Computed values

r2SCAN meta-GGA predicts that hafnium oxide (Hf3O5) [P21/c] has a density ρ of 9.92 g/cc, a signed distance to the hull of all other phases (positive above) of 131 meV atom⁻¹ and a cohesion energy of 7.60 eV atom⁻¹.
r2SCAN+U predicts that iron titanium oxide (Fe9Ti3O16) [P1] has a magnetic moment of 1.0 Bohr magnetons per atom.
HSE06 hybrid DFT gives magnesium molybdenum nitride (Mg3MoN4) [P21/m] a calculated minimum direct energy gap of 3.64 eV.
r2SCAN, by a search for non-collinear orders predicts that Sr3CaAl2Ru2O12 [P42/nnm] has a M_tot (noncollinear) of 0.00 μB per formula unit.
r2SCAN meta-GGA gives the Mn-Cu compound MnCu [P4/nmm] a maximum local moment m_max of 3.72 μB, a Js of 0.00 T, a modulus of the electron spin polarization P(EF) of 0.00 % and a FM stabilisation energy against the most favourable competing order of -249.4 meV per magnetic atom.
r2SCAN meta-GGA predicts that the (010) surface of bismuth gallium oxide (BiGaO3) [Pnma] (same orientation, cut at a different position) (remark: may be polar) has a surface energy per unit area of 1.1 J m⁻².
HSE06 with spin-orbit coupling gives barium tin germanide (Ba3Sn4Ge2) [P-3m1] a HSE06 band gap including spin–orbit coupling of 0.00 eV and an E_inv (HSE06, negative for inverted bands) of -0.86 eV.
r2SCAN meta-GGA predicts that bismuth titanium nitride (BiTi11N11) [P4/nmm] has a B0 of 141 GPa.
r2SCAN meta-GGA gives strontium erbium ruthenium oxide (Sr3Er2Ru12O36) [R-3m] a B0 of 112 GPa.
As measured, Mg2SiO4 (Fd-3m) has a bulk modulus of 183 GPa (spinel). r2SCAN meta-GGA predicts that ringwoodite (Mg2SiO4) has a B0 of 191 GPa.
r2SCAN meta-GGA predicts that the Fe-Co-Pt-Ga compound FeCo4Pt2Ga [Amm2] has a volume per atom of 13 Å³/atom.
r2SCAN+U gives CsFeO2 [Cc] a density ρ of 4.94 g/cc and a signed distance to the hull of all other phases (positive above) of -107 meV atom⁻¹.
r2SCAN+U predicts that lithium copper vanadium oxide (Li2CuVO4) [Pna21] has a volume per atom of 11 Å³/atom.
As measured, BaAl2O4 (P6322) has a volume of 14.88 Å³/atom (diffraction). r2SCAN meta-GGA gives barium aluminum oxide (BaAl2O4) [R-3] a volume per atom of 14 Å³/atom.
r2SCAN+U gives Mn2AlO2F3 [P-4m2] a magnetic moment of 0.0 Bohr magnetons per atom.
r2SCAN meta-GGA predicts that strontium silver niobium oxide (Sr3AgNb3O11) [Cmc21] has a volume per atom of 14 Å³/atom.
r2SCAN+DMFT at 600 K gives ruthenium oxide (Ru2O5) [Pnma] (double counting: following, bands: r2scan, kelvin: 600) a magnetic-ion contribution to the states at the poorer edge of the DMFT gap (0 if there is no gap or a wide band sets it) of 0.00 %.
r2SCAN meta-GGA predicts that the (100) surface of Ru4O9 [C2/c] has a workfunction of 6.5 eV.
r2SCAN meta-GGA predicts that sodium gold fluoride (NaAuF2) [R-3m] has an elastic shear modulus of 11.4 GPa and a Young's modulus E of 31.6 GPa.
r2SCAN meta-GGA gives BaRu6O12 [P4/n] a B0 of 151 GPa.
r2SCAN meta-GGA gives the (110) surface of Fe3Ge [I4/mmm] a workfunction of 4.0 eV.
As measured, LiSmO2 (δ, P21/c) has a density of 6.64 g/cm³ (powder, from unit cell). r2SCANh gives LiSmO2 [Pnma] a density ρ of 5.93 g/cc and a signed distance to the hull of all other phases (positive above) of 19 meV atom⁻¹.
r2SCAN meta-GGA predicts that barium nickel iron nitride (BaNi2Fe2N4) [Cmmm] has a density ρ of 4.89 g/cc, a signed distance to the hull of all other phases (positive above) of 233 meV atom⁻¹, a cohesion energy of 4.54 eV atom⁻¹ and a Fermi-level density of states of 0.33 per eV per atom.
r2SCAN meta-GGA predicts that Ti3HgC2 [P63/mmc] has a volume per atom of 13 Å³/atom.
r2SCAN meta-GGA predicts that Ni3Cu4Si6 [P-4m2] (no spin) has a volume per atom of 13 Å³/atom.
HSE06 hybrid DFT predicts that Sr2RhO5 [Pna21] has a calculated minimum direct energy gap of 1.59 eV.
r2SCAN meta-GGA predicts that Cr4CoAl2B4 [Immm] has a heat of formation of -0.4 eV atom⁻¹.
r2SCAN+rVV10 gives ordered Ba0.5Sr0.5AuAs [Pnnm] a heat of formation of -1.1 eV atom⁻¹.
r2SCAN meta-GGA gives ilmenite-type ZnGeO3 [R-3] a density ρ of 6.26 g/cc and a cohesion energy of 4.53 eV atom⁻¹.
r2SCAN meta-GGA gives the Cs-Ag compound CsAg [Pm-3m] a volume per atom of 44 Å³/atom.
r2SCAN+U predicts that Mn3SiO8 [C2/c] has a B0 of 251 GPa.
r2SCAN meta-GGA predicts that Mg2HfVN4 [I-4m2] has a magnetic moment of 0.0 Bohr magnetons per atom.